| Compound | Space group | Functional | Volume [Å³/atom] | experimental value |
|---|---|---|---|---|
| TiNi$_4$P$_2$ | P4$_2$/mnm | DFT-r2SCAN | 11.5 | - |
| RbNaTi$_2$O$_5$ | Cm | r²SCAN+rVV10 | 15.3 | - |
| Hf$_2$NbO$_6$Br | Pm | r²SCAN+rVV10 | 15.4 | - |
| Co$_2$CuBe$_3$ | P$\bar{3}$m1 | DFT-r2SCAN | 8.7 | - |
| CaMnSb$_2$ | P4/nmm | DFT-r2SCAN | 26.1 | - |
| MgCo$_3$O$_6$ | C2/m | r²SCAN+U | 9.8 | - |
| EuZn$_5$ | P6/mmm | DFT-r2SCAN | 17.5 | volume = 18.40 Å³/atom (diffraction) |
| La2MnFe3Si4 | C222 | DFT-r2SCAN | 17.5 | - |
| strontium yttrium niobate (Sr$_2$YNbO$_6$) | I4mm | DFT-r2SCAN | 14.6 | Sr2YNbO6 (P21/c): volume = 14.05 Å³/atom (293 K, diffraction) |
| ZnBe$_2$WN$_4$ | P$\bar{4}$2m | DFT-r2SCAN | 9.9 | - |
| CoCrCl$_4$ | Fdd2 | r²SCAN+U | 21.7 | - |
| Rb$_3$CaMgSbO$_6$ | C2 | DFT-r2SCAN | 15.2 | - |
| GdBiFe2O6 | Pmc21 | r²SCAN+U | 11.8 | - |
| RbCuHgF6 | Cccm | DFT-r2SCAN | 16.1 | - |
| Li$_4$Ag$_2$Ga | Cmmm | r²SCAN+rVV10 | 17.2 | - |
| La$_3$Ni$_2$B$_2$N$_3$ | I4/mmm | DFT-PBE | 14.2 | volume = 14.30 Å³/atom (diffraction) |